Simulation summary

Within HSE06, a neutral B vacancy in YFe2BSi in I4mm (25-atom cell) is found to have a density of states within about 0.4 eV of the Fermi level of 0.367 states/eV per atom, a spin polarisation near the Fermi level of -11.53 %, a net spin moment of the cell of 27.23 μB and a largest spin moment on one atom of 2.973 μB.

Within PBEsol, Sb replacing Ga in Heusler GaMnCo2 in Fm-3m, No. 225 (sublattice concentration 1/8) is found to have a density of states within about 0.4 eV of the Fermi level of 0.615 states/eV per atom, a spin polarisation near the Fermi level of 59.52 %, a net spin moment of the cell of 34.4 μB and a largest spin moment on one atom of 2.757 μB.

Ti2Ru3Ga in P-3m1 was studied in MS-B86bl, where its density of states within about 0.4 eV of the Fermi level equals 0.568 states/eV per atom.

Within r2SCAN+SOC, hexagonal AgPd in P-6m2, No. 187 is found to have a density of states within about 0.4 eV of the Fermi level of 0.452 states/eV per atom.

Within PBEsol, tetragonal AuCuBa2O4 in P4/mmm, No. 123 is found to have a density of states within about 0.4 eV of the Fermi level of 0.688 states/eV per atom.

Within r2SCAN+SOC, rhombohedral La8As3PSe4 in R-3m, No. 166 is found to have a density of states within about 0.4 eV of the Fermi level of 0.421 states/eV per atom.

Ti replacing Sc in tetragonal Al8CoSc2 in P4/mmm, No. 123 (sublattice concentration 1/8) was studied in N12, where its density of states within about 0.4 eV of the Fermi level equals 0.349 states/eV per atom.

Within PBEsol, L12 FePd3 is found to have a density of states within about 0.4 eV of the Fermi level of 1.026 states/eV per atom, a spin polarisation near the Fermi level of -50.70 % and a largest spin moment on one atom of 3.329 μB. In the lab, it shows an ordered moment of 3 μB (for Fe, neutron diffraction).

trigonal TaHfS2Te2 in P3m1, No. 156 was studied in rev-vdW-DF2, where its density of states within about 0.4 eV of the Fermi level equals 0.446 states/eV per atom.

Within revTPSS, hexagonal Al3PtTiTa in P63mc, No. 186 is found to have a density of states within about 0.4 eV of the Fermi level of 0.682 states/eV per atom and an energy of mixing from Ta2PtAl3 and Ti2PtAl3 in the P63/mmc structure of 16.64 meV/atom.

Within rev-vdW-DF2, neutral interstitial Sr in tetragonal Ru2SrGeAs in I4mm, No. 107 (25-atom simulation cell) is found to have a density of states within about 0.4 eV of the Fermi level of 0.415 states/eV per atom.

Ta5MoMn2Ga4C4 in P3m1 (middle pair) was studied in r²SCAN, where its density of states within about 0.4 eV of the Fermi level equals 0.361 states/eV per atom, its spin polarisation near the Fermi level equals -17.71 %, its net spin moment of the cell equals 11.3 μB and its largest spin moment on one atom equals 3.017 μB.

Y3Mn2Ge7 in Cmmm was studied in r2SCAN+rVV10, where its density of states within about 0.4 eV of the Fermi level equals 0.537 states/eV per atom.

Fe4Co2PtNi9 in Pmmm was studied in PBEsol+SOC, where its density of states within about 0.4 eV of the Fermi level equals 0.866 states/eV per atom, its largest spin moment on one atom equals 2.853 μB and its largest orbital moment on one atom, in size equals 0.080 μB.

A neutral W-on-Ti antisite in tetragonal InWTi2 in P4/mmm, No. 123 (32-atom simulation cell) was studied in PBEsol, where its density of states within about 0.4 eV of the Fermi level equals 0.626 states/eV per atom.

A 2D slab of AlNi5Se2 was studied in SCAN+rVV10, where its density of states within about 0.4 eV of the Fermi level equals 0.480 states/eV per atom.